{"formula": "monoclinic InGaAlN₃", "sg": "Cc, No. 9", "xc": "PET-OMAD-S (machine-learned potential)", "remark": "without LO-TO splitting", "highest-frequency Γ mode without LO–TO splitting [cm^-1]": 686}
{"formula": "cubic perovskite potassium cobalt trifluoride", "xc": "PBEsol", "remark": "not the ground state", "magnetic moment per atom [μB per atom]": 0.6}
{"formula": "tetragonal LiCdH₂", "sg": "P4/mmm, No. 123", "case": "under 5 GPa pressure", "xc": "r²SCAN+D3(BJ)", "mean atomic volume [Å³ per atom]": 11}
{"formula": "antifluorite magnesium plumbide", "xc": "HSE06", "remark": "doubtful: the gap is so narrow that the bands may be crossed or inverted", "calculated band-gap energy [eV]": 0.1}
{"formula": "monoclinic Pb₂Zn₂SSe₃", "sg": "Pm, No. 6", "xc": "PET-OMat-S (machine-learned potential)", "mean atomic volume [Å³ per atom]": 25}
{"formula": "tetragonal ordered W₀.₇₅Mo₀.₂₅O₃", "sg": "P4/mmm, No. 123", "case": "(110) plane strained biaxially by +2.4%", "xc": "r2SCAN", "remark": "doubtful", "energy difference ΔE with respect to the unstrained lattice [meV per atom]": 20.77}
{"formula": "orthorhombic BiCoO₂S", "sg": "Pmm2, No. 25", "case": "under 3 GPa pressure", "xc": "optB88-vdW", "magnetic moment per atom [μB per atom]": 0.0}
{"formula": "Se", "sg": "Pm-3m", "xc": "revPBE+D3(BJ)", "density of states within about 0.2 eV of the Fermi energy [states/eV per atom]": 0.466, "average v_F [10⁵ m/s]": 16.54, "structural energy difference relative to the P3121 form [meV per atom]": 88.38}
{"formula": "B2 GaRu", "sg": "Pm-3m", "xc": "PW91", "formation enthalpy [eV per atom]": -0.3, "lab value": "formation enthalpy -70.8 kJ/mol (give or take 0.024, by direct synthesis calorimetry)"}
{"formula": "monoclinic YIn₂Al₂N₅", "sg": "Cm, No. 8", "xc": "PBE", "m_h* (harmonic average over directions) [m_0]": 1.564}
{"formula": "tetragonal Cd₃Ta", "sg": "I4/mmm, No. 139", "case": "under 8 GPa pressure", "xc": "RPBE", "density of states within about 0.2 eV of the Fermi energy [states/eV per atom]": 0.814, "average v_F [10⁵ m/s]": 3.599}
{"formula": "rhombohedral InGaAl₃N₅", "sg": "R3m, No. 160", "case": "+2% (0001) biaxial strain, out-of-plane dimension fixed", "xc": "r2SCAN", "m_h* (harmonic average over directions) [m_0]": 0.703}
{"formula": "FeCr2O4", "sg": "Fd-3m", "case": "+1% biaxial strain in the (001) plane", "xc": "r²SCAN+rVV10", "magnetic moment per atom [μB per atom]": 0.3, "lab value": "unstrained FeCr2O4 (spinel, Fd-3m): saturation moment per atom 0.12 μB"}
{"formula": "trigonal Mg₄GeSiO₈", "sg": "P3m1, No. 156", "xc": "PET-MAD-S 1.6 (machine-learned potential)", "mean atomic volume [Å³ per atom]": 11}
{"formula": "cubic Li₂CuAs", "sg": "Fm3̄m, No. 225", "xc": "PW91", "remark": "doubtful: the cell is unstable against strain in DFT", "elastic tensor component C11 [GPa]": 36.14, "elastic tensor component C12 [GPa]": 61.84, "elastic tensor component C44 [GPa]": 59.43}
{"formula": "orthorhombic Sn₂SiGeO₈", "sg": "Immm, No. 71", "case": "(001) plane strained biaxially by +1%", "xc": "PBEsol", "CBM effective mass [m_0]": 0.18}
{"formula": "hexagonal TaSSe", "sg": "P6₃mc, No. 186", "xc": "LDA", "density of states within about 0.2 eV of the Fermi energy [states/eV per atom]": 0.810}
{"formula": "W3NbS4Te4", "sg": "P3m1", "xc": "PBE+D3(BJ)", "remark": "doubtful", "density of states within about 0.4 eV of the Fermi energy [states/eV per atom]": 0.264}
{"formula": "rhombohedral LaFe₂BiO₆", "sg": "R32, No. 155", "xc": "PET-OMat-S (machine-learned potential)", "mean atomic volume [Å³ per atom]": 12}
{"formula": "Pt3Se4Te2", "sg": "C2/m", "case": "at 1 GPa", "xc": "PBE", "remark": "doubtful", "density of states within about 0.2 eV of the Fermi energy [states/eV per atom]": 0.307}
{"formula": "Pt2SiGe", "sg": "Pmc21", "case": "+1.5% uniaxial strain along [100], other dimensions held", "xc": "PBE", "mean NN distance [Å]": 2.458, "shortest Si–X distance (X in the first shell) [Å]": 2.413, "distance from Si to its farthest first-shell neighbor [Å]": 3.022}
{"formula": "tetragonal WReO₆", "sg": "P4/mmm, No. 123", "xc": "PBEsol", "density of states within about 0.2 eV of the Fermi energy [states/eV per atom]": 0.169}
{"formula": "trigonal GaBP₂", "sg": "P3m1, No. 156", "case": "+2% (0001) biaxial strain, out-of-plane dimension fixed", "xc": "WC", "calculated band-gap energy [eV]": 0.4}
{"formula": "trigonal ordered Sn₀.₅Ge₀.₅S₂", "sg": "P3̄m1, No. 164", "case": "[112̄0], [0001] shear strain component = +1.12%", "xc": "rev-vdW-DF2", "calculated direct gap E_g,dir [eV]": 1.003}
{"formula": "β-Y2Si2O7", "sg": "C2/m", "case": "+1.6% uniaxial strain along [001], other dimensions held", "xc": "PBE", "mean NN distance [Å]": 1.762, "shortest O–X distance (X in the first shell) [Å]": 1.646, "distance from O to its farthest first-shell neighbor [Å]": 1.655}
{"formula": "monoclinic ordered Sc₀.₅Al₀.₅N", "sg": "C2/m, No. 12", "xc": "PBE", "remark": "doubtful: it includes the strain energy of another functional's geometry", "formation enthalpy [eV per atom]": -1.4}
{"formula": "orthorhombic Mo₂Ni₆P₃", "sg": "Pmmn, No. 59", "xc": "PBE", "magnetic moment per atom [μB per atom]": 0.0}
{"formula": "antimony(III) telluride (Sb₂Te₃)", "case": "isolated sheet, in-plane ε_xx = ε_yy = +1%", "xc": "LDA", "electron affinity [eV]": 4.6}
{"formula": "TiNb2MoN4", "sg": "P-3m1", "case": "-0.5% biaxial strain in the (0001) plane", "xc": "PBEsol", "density of states within about 0.2 eV of the Fermi energy [states/eV per atom]": 0.396, "energy difference ΔE with respect to the unstrained lattice [meV per atom]": 1.211, "average in-plane stress (tensile positive) [GPa]": -3.519}
{"formula": "4H-zinc sulphide", "case": "(0001) plane strained biaxially by +0.5%", "xc": "HSE06@PBE", "calculated direct gap E_g,dir [eV]": 3.583, "lab value": "unstrained ZnS (4H, P63mc): band gap 3.85 eV"}
{"formula": "tetragonal ordered Hf₀.₂₅Zr₀.₇₅O₂", "sg": "P4̄m2, No. 115", "case": "(001) plane strained biaxially by -1.5%", "xc": "PBE", "energy difference ΔE with respect to the unstrained lattice [meV per atom]": 9.285, "average in-plane stress (tensile positive) [GPa]": -8.432}
{"formula": "fluorite-type CoSi2", "sg": "Fm-3m", "case": "-1.5% biaxial strain in the (110) plane", "xc": "vdW-DF2", "mean atomic volume [Å³ per atom]": 14, "lab value": "unstrained CoSi2 (Fm-3m): volume 12.87 Å³/atom (diffraction)"}